Q: What does r2SCAN give for Li₄AgPu₃S₈ (space group R3̄m, #166)?
A: The size of the spin moment per plutonium atom with spin-orbit interaction included is 4.08 μ_B and the total spin magnetic moment with spin-orbit coupling is 12.53 μB per formula unit.

Q: What does r2SCAN give for HfNi₆Si₄ (space group P6̄m2, #187)?
A: The average partial charge on hafnium by Bader partitioning is 1.76 e, the average partial charge on nickel by Bader partitioning is -0.46 e and the average partial charge on silicon by Bader partitioning is 0.25 e.

Q: What does r2SCAN give for SrZn₃ (space group Cmcm, #63)?
A: The intensity reflection coefficient at 450 nm is 55 %, the intensity reflection coefficient at 550 nm is 53 %, the intensity reflection coefficient at 633 nm is 56 % and the intensity reflection coefficient at 650 nm is 58 %.

Q: What does r²SCAN+rVV10 give for MgSe (magnesium selenide) (space group P6₃/m, #176)?
A: The zz component of the Mg electric-field-gradient tensor in its principal axis system is 0.76 ×10²¹ V/m², the ηQ(Mg) is 0.62, the Mg quadrupolar coupling constant CQ (absolute value) is 3.67 MHz, the highest Mg NQR frequency is 1.03 MHz, the zz component of the Se electric-field-gradient tensor in its principal axis system is -3.32 ×10²¹ V/m² and the ηQ(Se) is 0.55.

In experiments on LaAuO3 (Pbcm), the volume is 15.02 Å³/atom (diffraction).
Task: estimate the r2SCAN result for LaAuO3 (space group P21/m).
Answer: V/N 16 Å3/atom

Task: estimate the r²SCAN with spin–orbit coupling result for LiNb13O33 (space group C2/m).
Answer: band gap Eg including spin-orbit coupling (r2SCAN) 2.24 eV

Q: What does r²SCAN+U give for InAlVF₆ (space group P312, #149)?
A: The average partial charge on indium by Bader partitioning is 0.98 e, the average partial charge on aluminum by Bader partitioning is 2.63 e, the average partial charge on vanadium by Bader partitioning is 1.62 e and the average partial charge on fluorine by Bader partitioning is -0.87 e.

Task: estimate the r2SCAN result for the 193Ir Mössbauer resonance in FeIr₄Zn₂Ge (space group P4/mmm, #123).
Answer: Ir Mössbauer shift δ (w.r.t. Ir metal) -1.00 mm/s

Q: What does r2SCAN give for BaCuAmS₃ (space group Cmcm, #63)?
A: The μ_Cu is -0.07 μ_B and the μ_Am is 5.88 μ_B.

Task: estimate the r2SCAN result for Rb2EuGaSi4O12 (space group C2/c).
Answer: ΔEf -2.9 eV/atom

Q: What does r²SCAN+rVV10 give for Y₃Sb₂Se (space group Immm, #71)?
A: The unscreened plasma energy of the conduction electrons is 3.97 eV, the smallest eigenvalue of the unscreened plasma frequency tensor is 3.87 eV, the first (lowest) plasmon energy is 1.16 eV, the width of the transparent window on the high-energy side of the plasmon is 0.00 eV, the solar absorptivity of the opaque material is 61 % and the T_lum (film thickness 10 nm) is 44 %.

Task: estimate the r2SCAN result for AuIn₂PuO₈ (space group C2/m, #12).
Answer: calculated Eg 0.8 eV

Task: estimate the r2SCAN result for GdCrB₄ (space group Pbam, #55).
Answer: Fermi-level DOS projected onto Gd 5d orbitals (per eV per Gd atom) 0.10, Fermi-level DOS projected onto Gd 4f orbitals (per eV per Gd atom) 0.007, Fermi-level DOS projected onto Cr 3d orbitals (per eV per Cr atom) 0.13 and Fermi-level DOS projected onto B 2p orbitals (per eV per B atom) 0.015

Task: estimate the r2SCAN result for Mo2FeNi3 (space group P63/mmc).
Answer: zz component of the Mo electric-field-gradient tensor in its principal axis system -3.68 ×10²¹ V/m², ηQ(Mo) 0.00, Mo quadrupolar coupling constant CQ (absolute value) 1.96 MHz, highest Mo NQR frequency 0.588 MHz, zz component of the Fe electric-field-gradient tensor in its principal axis system -1.88 ×10²¹ V/m² and ηQ(Fe) 0.00

Q: What does r2SCAN give for Y₅AgAu₂ (space group I4/mcm, #140)?
A: The intraband plasma frequency is 2.10 eV, the Fermi velocity vF (rms) is 2.23 ×10⁵ m/s, the bulk resistivity × electron mean free path is 27.0 ×10⁻¹⁶ Ω m², the ħω_p,min is 2.05 eV, the highest plasma frequency ωp in any direction is 2.20 eV and the ρ × λ (best axis) is 26.1 ×10⁻¹⁶ Ω m².

Task: estimate the r2SCAN result for Co₂MoSi (space group P4/mmm, #123).
Answer: wavelength of the reflectance dip 670 nm and reflectivity at the dip 50 %

Task: estimate the HSE06 result for Sr3S2I2 (space group C2/m).
Answer: calculated Eg 4.0 eV

Q: What does r2SCAN give for HgGa₂SeS₃ (space group P1, #1)?
A: The zz component of the Se electric-field-gradient tensor in its principal axis system is -16.5 ×10²¹ V/m² and the ηQ(Se) is 0.42.

Task: estimate the r2SCAN result for La₃Pt₄Al₂ (space group C2/m, #12).
Answer: L* (CIELAB colour) 76, CIELAB a* 4, CIELAB yellow-blue coordinate b* 7 and C* value in CIELAB color space 8

Q: What does r²SCAN+rVV10 give for EuHAt (space group P4/nmm, #129)?
A: The electron mass m* in the basal (ab) plane is 0.60 mₑ and the c-axis electron effective mass is 0.34 mₑ.

Task: estimate the r2SCAN result for SrPd₅Ga₂ (space group Immm, #71).
Answer: K0 111 GPa

Task: estimate the r2SCAN result for ZrCuZn (space group Immm, #71).
Answer: intensity reflection coefficient at 450 nm 55 %, intensity reflection coefficient at 550 nm 68 %, intensity reflection coefficient at 633 nm 66 % and intensity reflection coefficient at 650 nm 65 %

Task: estimate the r2SCAN result for ThNi₄Cd (space group F4̄3m, #216).
Answer: unscreened plasma energy of the conduction electrons 1.98 eV, first (lowest) plasmon energy 10.68 eV, Q_LSP (−ε′/ε″) at 633 nm 0.10, solar absorptivity of the opaque material 42 %, T_lum (film thickness 10 nm) 25 % and average interband dielectric loss factor ε″ over the 800–2500 nm band 52

Task: estimate the r²SCAN+rVV10 result for Rb4Ba2SnP4 (space group Cc).
Answer: V/N 34 Å3/atom

Q: What does r²SCAN+rVV10 give for La₄CBi₂ (space group P2₁/m, #11)?
A: The nearest-neighbour La–C distance is 2.35 angstrom and the nearest-neighbour La–Bi distance is 3.28 angstrom.

Task: estimate the r2SCAN result for CuGa₂Al (space group P2₁/m, #11).
Answer: width of the hyperbolic region 0.00 eV and average interband dielectric loss factor ε″ over the 800–2500 nm band 35

Q: What does r2SCAN give for BaPt₃Al₂ (space group P6/mmm, #191)?
A: The width of the hyperbolic region is 0.00 eV and the average interband dielectric loss factor ε″ over the 800–2500 nm band is 37.

Q: What does r2SCAN give for La₆CoPd₂ (space group P2₁/c, #14)?
A: The 4d-projected electron count per Pd site in the occupied bands is 9.2 and the DOS-weighted average of E − EF over occupied Pd 4d states is -3.49 eV.

Task: estimate the r2SCAN result for BaBiO₂Cl (space group Cmcm, #63).
Answer: VB1–VB2 splitting 0.41 eV

Task: estimate the r²SCAN+U+rVV10 result for Rb₂VIBr₅ (space group Imm2, #44).
Answer: I quadrupolar coupling constant CQ (absolute value) 695 MHz and highest I NQR frequency 208 MHz

Task: estimate the r²SCAN shifted to the HSE06 gap result for RaCoCm2S5 (space group I4/mcm).
Answer: no(589 nm) 2.77 and refractive index nc at 589 nm 2.98

Q: What does r2SCAN give for La₂AgAu (space group Pmn2₁, #31)?
A: The 5d-projected electron count per Au site in the occupied bands is 9.5 and the DOS-weighted average of E − EF over occupied Au 5d states is -4.98 eV.